formula & symmetry & case & method & remark & result & expt. \\
\hline
YAg4In & F-43m & - & SevenNet-l3i5 (machine-learned potential) & without LO-TO splitting & top optical phonon 218 cm⁻¹ & - \\
tin oxide (SnO) & Pmn21 & under +2.25% shear between [100] and [010] & r2SCAN+rVV10 & - & energy relative to the unstrained cell 0.205 meV/atom; shear stress 0.150 GPa & - \\
Mg3Hg3Se4Te2 & P3m1 & - & DFT (PBEsol) & - & lowest optical phonon at the zone centre (negative if imaginary) 14.62 cm⁻¹ & - \\
Zr-Ta-Zn compound ZrTaZn4 & F-43m & - & hybrid DFT (HSE06) & - & volume 15.8 Å³ per atom & - \\
CsPbCO3F & P-6m2 & (0001) biaxial strain, ε = +1.5% & DFT (r2SCAN) & without LO-TO splitting & top optical phonon 1416 cm⁻¹ & unstrained CsPbCO3F (P-6m2): highest zone-centre phonon 1407 cm⁻¹ (vibrational spectroscopy) \\
PbSiO4 & P-421m & - & evGW@r2SCAN & - & theoretical smallest direct gap 1.415 eV & - \\
Rh-Au-Cu compound RhAuCu4 & F-43m & - & optB86b-vdW & - & energy of formation 0.06 eV per atom & - \\
Pt2CdGa & P4/mmm & - & DFT (PBEsol) & - & volume 15.6 Å³ per atom & - \\
BaCaSbF & P4/nmm & using the BaCaAsF cell parameters & SevenNet-l3i5+D3(BJ) (machine-learned potential) & - & lowest optical phonon at the zone centre (negative if imaginary) 54.89 cm⁻¹ & - \\
Y2InBiO7 & Ama2 & - & MACE-MPA-0 (machine-learned potential) & - & volume 13.9 Å³ per atom & - \\
LuCuOTe & P4/nmm & - & hybrid DFT (HSE06) & - & lowest optical phonon at the zone centre (negative if imaginary) 45.17 cm⁻¹ & - \\
NiAs-type NbS & P63/mmc & - & PET-OMat-S (machine-learned potential) & - & volume 15.7 Å³ per atom & volume 15.42 Å³/atom (diffraction) \\